dhcp aluminium; DFT-PBE; volume per atom: 16.5 A^3/atom; vs experimental value: Al (Fm-3m): volume = 16.60 Å³/atom (diffraction)
Na2PdAuPb2 in F222, orthorhombic; DFT-PBEsol; volume per atom: 22.8 A^3/atom
VMoWNbO8 in Pmmm, orthorhombic; DFT-PBEsol (remark: doubtful); volume per atom: 10.8 A^3/atom
Zn6MoWN8 in Pm, monoclinic; DFT-r2SCAN; volume per atom: 12.2 A^3/atom
LiAg3 in P63/mmc; PET-MAD-S 1.6 (machine-learned potential); volume per atom: 16.7 A^3/atom
SrPd2Ge2 in Fmmm; PET-MAD-S 1.6 (machine-learned potential); volume per atom: 19.9 A^3/atom
trisilver arsenate (Ag3AsO4) in P-43n, cubic; DFT-PBE; volume per atom: 15.1 A^3/atom; vs experimental value: volume = 14.31 Å³/atom (diffraction)
IrCo2Ag in Pmmm, orthorhombic; DFT-PBEsol; volume per atom: 13.1 A^3/atom